{"compound": "Sr₂HfSnO₆ (strontium hafnium tin oxide)", "space_group": "P4/m", "system": "+1% biaxial strain in the (001) plane", "method": "MACE-MPA-0+D3(BJ) (machine-learned potential)", "volume [Å³/atom]": 13.8}
{"compound": "Sr₂TiSnO₆ (strontium titanium tin oxide)", "space_group": "P4/mmm", "system": "at 8 GPa", "method": "LAK", "calculated smallest direct gap [eV]": 3.634}
{"compound": "InGaZnO4", "space_group": "R3m", "system": "+1.6% biaxial strain in the (0001) plane", "method": "PET-OMat-S+D3(BJ) (machine-learned potential)", "energy relative to the unstrained cell [meV/atom]": 4.559, "mean in-plane stress, positive in tension [GPa]": 3.729}
{"compound": "intermetallic PdAuAgIn", "space_group": "R3̄m", "method": "DFT (PBEsol)", "remark": "doubtful: it includes the strain energy of another functional's geometry", "energy of formation [eV/atom]": -0.22}
{"compound": "intermetallic Cu₆Al₅", "space_group": "C2/c", "method": "PET-OMAD-S (machine-learned potential)", "lowest optical phonon at the zone centre (negative if imaginary) [cm⁻¹]": 54.13}
{"compound": "Zn₂SSe", "space_group": "P4̄m2", "system": "+0.75% biaxial strain in the (001) plane", "method": "DFT (PBEsol)", "calculated smallest direct gap [eV]": 1.554}
{"compound": "NbTaSi₂ (niobium tantalum silicide)", "space_group": "P4/mmm", "method": "SCAN", "remark": "doubtful: it includes the strain energy of another functional's geometry", "energy of formation [eV/atom]": -0.07}
{"compound": "Mn₃Ni₂AgP₃ (manganese nickel silver phosphide)", "space_group": "Amm2", "system": "+0.8% biaxial strain in the (001) plane", "method": "MACE-MPA-0 (machine-learned potential)", "energy relative to the unstrained cell [meV/atom]": 0.843, "mean in-plane stress, positive in tension [GPa]": 1.294}
{"compound": "tetragonal hafnium oxide", "method": "B3LYP", "calculated smallest direct gap [eV]": 6.649, "lab value": "HfO2 (monoclinic, P21/c): smallest direct gap 5.61 eV (powder, 300 K, diffuse reflectance)"}
{"compound": "Mg₃Zn₂CdO₆ (magnesium zinc cadmium oxide)", "space_group": "Pm", "method": "DFT (PBEsol)", "calculated band gap [eV]": 1.12}
{"compound": "CsPbI3", "space_group": "Pm-3m", "method": "DFT (PBE)", "mean electron mass [m_e]": 0.18}
{"compound": "BaTi₂SnO₆ (barium titanium tin oxide)", "space_group": "P4/mmm", "method": "revPBE", "calculated smallest direct gap [eV]": 1.557}
{"compound": "Li₂CrO₄ (lithium chromate)", "space_group": "Cmcm", "method": "DFT (PBEsol)", "calculated smallest direct gap [eV]": 2.473}
{"compound": "4H-silicon", "method": "WC", "calculated band gap [eV]": 0.49, "lab value": "Si (diamond cubic, Fd-3m): band gap 1.1 eV"}
{"compound": "TaP (tantalum phosphide)", "space_group": "P6̄m2", "method": "DFT (PBEsol)", "energy of formation [eV/atom]": -1.01}
{"compound": "Zn3SSeTe", "space_group": "Imm2", "method": "LAK", "remark": "doubtful: it includes the strain energy of another functional's geometry", "energy of formation [eV/atom]": -0.81}